InBi (R-3m); GGA-PBEsol; atomic volume: 28.4 Å3/atom; vs experiment: InBi (P4/nmm): volume = 29.88 Å³/atom (diffraction)
beta-ZrSi (Cmcm); GGA-PBE; lattice parameter along the a axis: 3.775 Å; unit-cell edge length b: 9.959 Å; cell length c: 3.766 Å; ρ_calc: 5.598 g/cm3; mean NN distance: 2.599 Å; smallest first-neighbour distance of zirconium: 2.747 Å; vs experiment: a = 3.752, b = 9.9, c = 3.749 Å (powder, Debye-Scherrer X-ray diffraction, on the paper's own axes); ZrSi (phase not stated): density = 5.56 g/cm³ (X-ray)
ScAlB2N4 (P3m1), same cell size and shape as GaAlB2N4; GGA-PBEsol; lowest optical phonon frequency at Γ (imaginary shown as negative): -82.33 cm⁻¹; mean clamped-ion dielectric constant: 6.506; zero-frequency electronic refractive index (directional average): 2.551
Te (C2/m), at 4 GPa; AM05; density of electronic states g(E) within roughly 0.4 eV on either side of the Fermi level: 0.545 states/eV per atom; ΔH relative to Pm-3m: -22.00 meV atom⁻¹
Y2Sc3N5 (R-3m); PET-OMat-S+D3(BJ) (machine-learned potential); isotropic shear modulus μ (Hill approximation): 139.0 GPa; Young's modulus (Voigt–Reuss–Hill average): 332.2 GPa; second-order elastic constant C11: 362.8 GPa; second-order elastic constant C12: 93.38 GPa; second-order elastic constant C13: 87.49 GPa; second-order elastic constant C33: 374.6 GPa
Heusler Co2MnSb; MACE-MPA-0 (machine-learned potential); longitudinal sound velocity v_l (polycrystalline): 5.132 km/s; v_t (polycrystal): 2.479 km/s; θ_D from elastic constants: 348.7 K
In2NAs (R3m); LDA; atomic volume: 21.1 Å3/atom
tetragonal Mn3Ga; GGA-PBEsol; atomic volume: 12.1 Å3/atom
perovskite LuCrO3; PBE0 (remark: not the ground state); maximum site-projected spin moment: 2.459 μ_B; vs experiment: ordered moment = 2.51 μB (for Cr, 4.2 K)
Cu2PtNi (Cmmm); GGA-PBE; mean carrier speed at the Fermi energy: 2.702 10⁵ m/s; maximum site-projected spin moment: 0.250 μ_B; ħω_p (directional average): 5.558 eV; ⟨ρλ⟩ (orientational average): 7.232 10⁻¹⁶ Ω m²
NbMoN2 (Cm), -1% biaxial strain in the (001) plane; PET-MAD-S 1.6 (machine-learned potential); atomic volume: 10.3 Å3/atom
B3 BeS, -1% strain applied along the [001] axis; GGA-PBE; m_e*: 0.38 m₀
TiSnPTe2, nanosheet; GGA-PBE; mean NN distance: 2.715 Å; thickness d from the bottommost to the topmost atom: 6.389 Å; lattice parameter along the a axis: 3.773 Å; unit-cell edge length b: 7.189 Å; mean bond length between the Sn site and its 6 nearest neighbours: 2.902 Å
LuGa2AlO6 (R3); GGA-PBEsol; directionally averaged hole effective mass (harmonic mean): 1.984 m₀
Mg4CdZnO6 (P-3m1), -1% strain applied along the [11-20] axis; SevenNet-0 (machine-learned potential); E_strain: 0.625 meV atom⁻¹; uniaxial tensile stress (negative in compression): -1.938 GPa
Pb2ZrTiO6 (Cm); mBJ; calculated band-gap energy: 3.34 eV